## Ir3Pt (space group I4/mmm)
PET-MAD-S 1.6 (machine-learned potential) results
V/N: 14 Å^3/atom

## BaPdAg2In4 (space group R-3m)
PBEsol results
V/N: 24 Å^3/atom

## BaYb2NiO5 (space group No. 71)
SevenNet-l3i5 (machine-learned potential) results
V/N: 13 Å^3/atom
observed: volume 13.11 Å³/atom (diffraction)

## CoNi5Cu4 (space group No. 123)
MACE-MPA-0 (machine-learned potential) results
V/N: 11 Å^3/atom

## Cs2Rb2Ag3AuS2Se2 (space group No. 1)
PET-MAD-S 1.6 (machine-learned potential) results
V/N: 37 Å^3/atom

## ordered Sn0.25Ge0.75Se0.375S0.125Te0.5 (space group No. 6)
PBEsol results
V/N: 25 Å^3/atom

## CsRbMgMnF6 (space group No. 47)
PBEsol results
V/N: 15 Å^3/atom

## HfZr5FeAs2 (space group No. 38)
PET-OMat-S (machine-learned potential) results
V/N: 19 Å^3/atom

## HfTa4CN3 (space group No. 8)
r2SCAN results
V/N: 12 Å^3/atom

## Cd5SSe2Te2 (space group Cm)
Stillinger-Weber (force field) results
V/N: 29 Å^3/atom

## PdCu3Ag5 (space group No. 44)
EAM (force field) results
V/N: 15 Å^3/atom

## Co2PtPd (space group P4/nmm)
EAM (force field) results
V/N: 13 Å^3/atom